Calculated properties

compound & symmetry & case & functional & remark & result & measured \\
\hline
Si2CN4 & Pc & Se substituting for Si, 1 in 8 & B1WC & - & calculated maximum gap around the Fermi energy 3.929 eV; calculated ε(lowest unoccupied) − ε(highest occupied) 3.929 eV & - \\
HgAl2SeTe3 & P1 & neutral Te vacancy (site 1 of 3), supercell of 35 atoms & HSE & - & calculated maximum gap around the Fermi energy 1.939 eV; calculated ε(lowest unoccupied) − ε(highest occupied) 1.939 eV & - \\
Mg4Cd4Se5Te3 & Pm & In incorporated on the Mg sublattice (site 2 of 4), 1/8 substitution & r²SCAN & - & calculated maximum gap around the Fermi energy 0.811 eV; calculated ε(lowest unoccupied) − ε(highest occupied) 0.000 eV & - \\
trirhenium nonachloride & R-3m & S incorporated on the Cl sublattice (site 3 of 3), 1/18 substitution & HSE & doubtful: the cells may be in different spin or electronic states, so their differences needn't come from the stated change & calculated maximum gap around the Fermi energy 1.311 eV; calculated ε(lowest unoccupied) − ε(highest occupied) 1.311 eV; largest single-site spin moment (m_max) 0.583 μB & - \\
KSr2InBr6 & R3 & - & HSE & - & calculated maximum gap around the Fermi energy 4.454 eV; calculated ε(lowest unoccupied) − ε(highest occupied) 4.454 eV & - \\
Ba2MgB2O6 & R-3m & Cd incorporated on the B sublattice, 1/8 substitution & HSE & - & calculated maximum gap around the Fermi energy 4.718 eV; calculated ε(lowest unoccupied) − ε(highest occupied) 0.000 eV; net spin magnetization integrated over the cell 1 μB; largest single-site spin moment (m_max) 0.213 μB & - \\
TlBr2I & P6_3/mmc & Cl incorporated on the I sublattice, 1/8 substitution & r²SCAN & - & calculated maximum gap around the Fermi energy 1.746 eV; calculated ε(lowest unoccupied) − ε(highest occupied) 1.746 eV & - \\
wolframite-type magnesium molybdate & - & - & rSCAN & - & calculated maximum gap around the Fermi energy 2.851 eV; calculated ε(lowest unoccupied) − ε(highest occupied) 2.851 eV & MgMoO4 (C2/m): band gap 4.97 eV (single crystal, optical absorption edge) \\
Sr3Sc4O9 & R3 & Sn substituting for Sc (site 2 of 4), 1 in 8 & HSE & doubtful: the run may have ended in a false, metastable or unconverged electronic or spin state & calculated maximum gap around the Fermi energy 2.711 eV; calculated ε(lowest unoccupied) − ε(highest occupied) 0.000 eV; net spin magnetization integrated over the cell 0.500 μB; largest single-site spin moment (m_max) 0.187 μB & - \\
chalcopyrite zinc germanium diphosphide & I-42d & - & vdW-DF-C09 & - & calculated maximum gap around the Fermi energy 1.176 eV; calculated ε(lowest unoccupied) − ε(highest occupied) 1.176 eV & band gap 2.0 eV (single crystal, absorption edge and electroreflectance) \\
Ca3AsClBr2 & P4/mmm & neutral Cl-on-As antisite, 28-atom cell & optB88-vdW & - & calculated maximum gap around the Fermi energy 2.091 eV; calculated ε(lowest unoccupied) − ε(highest occupied) 0.000 eV & - \\
calcite-type FeBO3 & R-3c & - & HSE03 & - & calculated maximum gap around the Fermi energy 3.239 eV; calculated ε(lowest unoccupied) − ε(highest occupied) 3.239 eV; largest single-site spin moment (m_max) 4.241 μB & ordered moment 4.7 μB (for Fe, 77 K) \\
BaO8Cl2 & Fddd & neutral Ba vacancy, 44-atom cell & HSE12s & doubtful: a hybrid seldom loses a moment, so this one has probably kept a false state from its start & calculated maximum gap around the Fermi energy 7.936 eV; calculated ε(lowest unoccupied) − ε(highest occupied) 0.000 eV; net spin magnetization integrated over the cell 0.000 μB; largest single-site spin moment (m_max) 0.185 μB & - \\
BaNi2As2O8 & R-3 & Ir substituting for As, 1 in 8 & GGA-PBEsol & doubtful & calculated maximum gap around the Fermi energy 0.424 eV & - \\
Ba6Ni5O15 & R32 & Au incorporated on the Ni sublattice (site 2 of 3), 1/5 substitution & PBE0 & doubtful & calculated maximum gap around the Fermi energy 2.399 eV & - \\
calcium pyrotantalate & C2/m & vanadium incorporated on the Ta sublattice, 1/6 substitution & GW (G₀W₀@PBEsol) & - & calculated maximum gap around the Fermi energy 6.223 eV; calculated ε(lowest unoccupied) − ε(highest occupied) 6.223 eV & - \\
calcium dioxide & C2/c & - & r2SCANh & - & calculated maximum gap around the Fermi energy 4.803 eV; calculated ε(lowest unoccupied) − ε(highest occupied) 4.803 eV & - \\
Pb7SnS6Se2 & P-1 & Cu incorporated on the Pb sublattice (next to 5 S and 1 Se), 1/14 substitution & HSE & doubtful: the cells may differ in a second way, such as a distortion that only some of them made, so their differences needn't come from the stated change & calculated maximum gap around the Fermi energy 0.672 eV; calculated ε(lowest unoccupied) − ε(highest occupied) 0.000 eV & - \\
K2TeI4 & I4/mmm & Se substituting for I, 1 in 16 & HSE & - & calculated maximum gap around the Fermi energy 1.158 eV; calculated ε(lowest unoccupied) − ε(highest occupied) 1.079 eV; net spin magnetization integrated over the cell 1 μB; largest single-site spin moment (m_max) 0.355 μB & - \\
NBT & P4mm & Sn incorporated on the Bi sublattice, 1/4 substitution & HSE & - & calculated maximum gap around the Fermi energy 1.558 eV; calculated ε(lowest unoccupied) − ε(highest occupied) 1.380 eV; net spin magnetization integrated over the cell 1 μB; largest single-site spin moment (m_max) 0.204 μB & undoped NaBiTi2O6 (alloy, R3c): band gap 3.26 eV (diffuse reflectance) \\
HgZnSTe & P2 & - & HSE06+D3(BJ) & - & calculated maximum gap around the Fermi energy 1.263 eV; calculated ε(lowest unoccupied) − ε(highest occupied) 1.263 eV & - \\
wolframite indium orthoniobate & - & - & PBEsol+SOC & - & calculated maximum gap around the Fermi energy 3.200 eV; calculated ε(lowest unoccupied) − ε(highest occupied) 3.200 eV & - \\
chalcostibite copper antimony disulphide & - & - & TPSSh & - & calculated maximum gap around the Fermi energy 1.381 eV; calculated ε(lowest unoccupied) − ε(highest occupied) 1.381 eV & band gap 1.5 eV (direct, p-type) \\
magnesium telluride & R3m & P incorporated on the Te sublattice (site 3 of 3), 1/12 substitution & RS-DDH & doubtful: a hybrid seldom loses a moment, so this one has probably kept a false state from its start & calculated maximum gap around the Fermi energy 3.031 eV; calculated ε(lowest unoccupied) − ε(highest occupied) 0.000 eV; net spin magnetization integrated over the cell 0.001 μB; largest single-site spin moment (m_max) 0.004 μB & undoped MgTe (phase not stated): band gap 3.5 eV (approximate) \\